With DFT-PBEsol, we obtain for Ca3SiO (space group Imma) a volume of 20.2 Å³ per atom. In the lab, Ca3SiO (Pnma) shows a volume of 20.98 Å³/atom (diffraction). With DFT-PBEsol, we obtain for VPd3 (space group Pm-3m, no. 221) (+0.5% equibiaxial strain in (001)) a volume of 14.2 Å³ per atom. In experiments on unstrained VPd3 (I4/mmm), the volume is 14.34 Å³/atom (diffraction). Calculations on Pb5CdTe6 (space group P-3m1) (at 2 GPa) with DFT-r2SCAN yield a volume of 32.3 Å³ per atom. Calculations on Ta4RhSi (space group I422, no. 97) with SOGGA11 yield a volume of 17.0 Å³ per atom. With MACE-MPA-0 (machine-learned potential), we obtain for Ti3IrPt2Si3 (space group P3m1, no. 156) a volume of 17.3 Å³ per atom. Calculations on Ti2GeN (space group R-3m) with DFT-HSE06 yield a volume of 12.8 Å³ per atom. With DFT-r2SCAN, we obtain for vacancy-ordered double perovskite Cs2SnCl6 (space group Fm-3m) a volume of 31.8 Å³ per atom. In experiments on it, the volume is 30.78 Å³/atom (diffraction). With OFR2, we obtain for NbAg2 (space group P6/mmm, no. 191) a volume of 16.7 Å³ per atom. Calculations on Sr2FeMoO6 (space group P4/mmm) (P4/mmm order with 67% unlike pairs) with DFT-PBEsol yield a volume of 12.1 Å³ per atom. Measurements on Sr2FeMoO6 (I4/mmm) find a volume of 12.28 Å³/atom (diffraction). Calculations on KAlSeTe (space group P21, no. 4) with DFT-PBEsol yield a volume of 31.4 Å³ per atom. With DFT-HSE06, we obtain for Ru4Co2PdNi (space group Amm2, no. 38) (remark: doubtful) a volume of 13.3 Å³ per atom. Calculations on Mn6NiAl (space group Pm-3, no. 200) with PET-OMat-S (machine-learned potential) yield a volume of 11.2 Å³ per atom. Calculations on BaCrF6 (space group R-3m) (spins alternating (10-11) planes) with DFT-r2SCAN yield a volume of 13.8 Å³ per atom. Experimentally, BaCrF6 (R-3m) has a volume of 13.83 Å³/atom (diffraction). With r²SCAN+D3(BJ), we obtain for Zr2Pt3S5Se5 (space group P3m1) a volume of 21.7 Å³ per atom. With BEEF-vdW, we obtain for ordered Nb0.8Ta0.2C (space group I4/m, no. 87) a volume of 11.3 Å³ per atom. With TM, we obtain for BaCu2Ga (space group R-3m, no. 166) a volume of 21.9 Å³ per atom. With DFT-PBEsol, we obtain for MnAl2Ga (space group P63/mmc, no. 194) (parallel (FM) spin order) a volume of 14.5 Å³ per atom. Calculations on NbW2MoS8 (space group P3m1) (+1.2% uniaxial strain along [1-100]) with rVV10 yield a volume of 19.0 Å³ per atom. Calculations on C50H60N4S2 (space group P-1, no. 2) (at 4 gigapascals) with r²SCAN+D4 yield a volume of 7.5 Å³ per atom. Experiment gives C50H60N4S2 (P-1) at ambient pressure a volume of 9.71 Å³/atom (293 K, diffraction). Calculations on Cu4Cd2HfSnS8 (space group Amm2, no. 38) (-1.6% strain applied along the [100] axis) with DFT-HSE06 yield a volume of 21.4 Å³ per atom. With CHGNet 0.3.0 (machine-learned potential), we obtain for Ta5W3 (space group R32, no. 155) (+2% strain applied along the [0001] axis) a volume of 17.7 Å³ per atom. Calculations on PdNb2S6 (space group C2/m, no. 12) (+1% strain applied along the [010] axis) with rVV10 yield a volume of 20.1 Å³ per atom. Calculations on MgMnFe2N (space group P4/mmm, no. 123) with DFT-PBEsol yield a volume of 10.7 Å³ per atom. With r²SCAN+rVV10, we obtain for nickel phosphorus trisulfide (space group C2/m, no. 12) (+2% strain applied along the [100] axis) a volume of 18.7 Å³ per atom.